Computed values

compound & space group & system & theory & remark & magnetization M [Bohr magnetons per atom] & experimental value \\
\hline
Fe2 Ge2 Pr1 & I4/mmm & +1.12% shear strain between [100] and [001] & DFT-PBEsol & doubtful & 0.3 & unstrained Fe2 Ge2 Pr1 (I4/mmm): saturation moment per atom = 0.6 μB (in a saturating field, along c, 2 K, SQUID magnetisation at 55 kOe) \\
Mo1 S6 Sn2 & C2/m & - & DFT (LDA) & - & 0.0 & - \\
Pt1 S4 V1 & P2/m & at 6 GPa & DFT-PBEsol & - & 0.2 & - \\
BaVN2O8 & C2/m & - & DFT-r2SCAN & - & 0.1 & - \\
Cr3 La2 Lu1 O9 & P6$_3$cm & - & PBE+U & - & 0.0 & - \\
Fe2PtNi & Cmmm & - & DFT (LDA) & - & 1.6 & - \\
CoPb & Pm-3m & on the lattice of CoSn & WC & - & 0.3 & - \\
calcite-type FeCO$_3$ & - & spins ferromagnetic & rVV10 & - & 0.8 & - \\